Q: What does PET-MAD-S 1.6 (machine-learned potential) give for NbRuN₂ in P4/mmm (external pressure of 6 GPa)?
A: The mean atomic volume is 10.1 Å³/atom.

Task: estimate the SevenNet-l3i5+D3(BJ) (machine-learned potential) result for Cs2CaH2Cl2 in P4/mmm.
Answer: ΔHf -1.36 eV/atom

Task: estimate the DFT-PBEsol result for a sheet of GeBi2Te4 (-1% biaxial strain in its plane) (remark: without LO-TO splitting).
Answer: maximum zone-center phonon frequency (no LO-TO splitting) 186 1/cm

Q: What does DFT-PBEsol give for ZnSrF₄ in P4/mmm?
A: The frequency of the lowest Γ-point optical mode (negative values denote imaginary frequencies) is -95.38 1/cm.

Task: estimate the MACE-MPA-0 (machine-learned potential) result for Al₂Co₂Ti₃ in C2/m ((001)-plane biaxial strain: +0.75%).
Answer: mean atomic volume 14.4 Å³/atom

Task: estimate the DFT-PBEsol result for LuYLa₂O₆ in P3m1 ((0001)-plane biaxial strain: -3%, cell clamped out of plane).
Answer: calculated band-gap energy 3.38 eV

Q: What does DFT-PBE give for Na4LiBr5 in I4/mmm (-1% uniaxial strain along [001])?
A: The strain energy is 0.297 meV atom⁻¹ and the uniaxial normal stress (compression negative) is -0.368 GPa.

Task: estimate the PBE+U result for Ti₂PbBaO₆ in Amm2.
Answer: average electron effective mass 0.85 m0

Task: estimate the PET-OMat-S (machine-learned potential) result for Al₂GaIn₃Sb₆ in P3m1 ((11-20)-plane biaxial strain: -1.5%, cell clamped out of plane).
Answer: strain energy 4.779 meV atom⁻¹ and avg. in-plane stress (+ = tension) -1.577 GPa

Experiment gives Bi2Se3 (Pnma) a volume of 28.11 Å³/atom (diffraction).
Q: What does PET-OMAD-S+D3(BJ) (machine-learned potential) give for orthorhombic Bi2Se3 in Pnma?
A: The mean atomic volume is 25.8 Å³/atom.

Task: estimate the DFT-PBEsol result for calcite-type iron(III) borate in R-3c (remark: not the ground state).
Answer: degree of spin polarisation around EF -22.57 %

Task: estimate the DFT-PBEsol result for GaBiPAs in Pmm2 (in the unit cell of LuGaPAs).
Answer: N(E) within ~0.2 eV of EF 0.301 states/eV per atom and avg. Fermi velocity vF 5.304 10⁵ m/s